{"formula": "W5Si3", "sg": "P4/nmm", "case": "pH: 0", "xc": "a Pourbaix diagram (r2SCAN, with tabulated energies of ions and oxides)", "Pourbaix decomposition energy at pH 0 and 0.34 V [eV/atom]": 3.49, "proportion of atoms other than O and H forming aqueous or gaseous species at 0.34 V and pH 0 [%]": 38, "volume of oxygen-bearing solid decomposition products relative to the original volume at 0.34 V and pH 0": 2.3}